Simulation summary

compound & space group & case & functional & result & measured \\
\hline
FeN & F-43m, No. 216 & - & DFT-r2SCAN & rms vibrational amplitude of iron along a single axis at T = 298 K 0.071 Å; rms vibrational amplitude of nitrogen along a single axis at T = 298 K 0.076 Å & - \\
CoP2 & P2_1/c, No. 14 & on the r2SCAN structure & G0W0 from PBE & computed E_g 0.71 eV & band gap 0.34 eV (powder, temperature dependence of resistivity) \\
IrPtB & P2_1/m, No. 11 & 193Ir Mössbauer effect & DFT-r2SCAN & Mössbauer quadrupole splitting of iridium 0.58 mm/s; electric field gradient (EFG) V_zz at iridium nuclei 3.52 ×10²¹ V/m²; EFG asymmetry parameter η at the Ir site 0.67 & - \\
Fm-3m NiSi2(110) on Cmc21 SrBi2Ta2O9(100) & - & - & r²SCAN+rVV10 & dipole-induced potential shift at the interface 1.80 eV & - \\